Simulation summary

Compound  Space group  Functional  Remark  Result  observed
VFeSb  F-43m  PET-OMat-S (machine-learned potential)  -  directionally averaged lattice thermal conductivity κL at 300 K 19.08 W/m·K; directionally averaged lattice thermal conductivity at 300 K without isotope scattering 19.21 W/m·K  thermal conductivity = 13 W/(m K) (300 K)
AuBiW2O8  I-4  GGA-PBEsol  doubtful: two programs disagree under PBEsol  mh* (harmonic average over directions) 4.434 mₑ  -
Mg3Y6CuNi2  Cmmm  r²SCAN  -  formation energy -0.2 eV atom⁻¹  -
RbInAsH  P3m1  GGA-PBEsol  -  wavenumber of the lowest-lying optical phonon at the Brillouin zone centre (negative if imaginary) 68.47 1/cm  -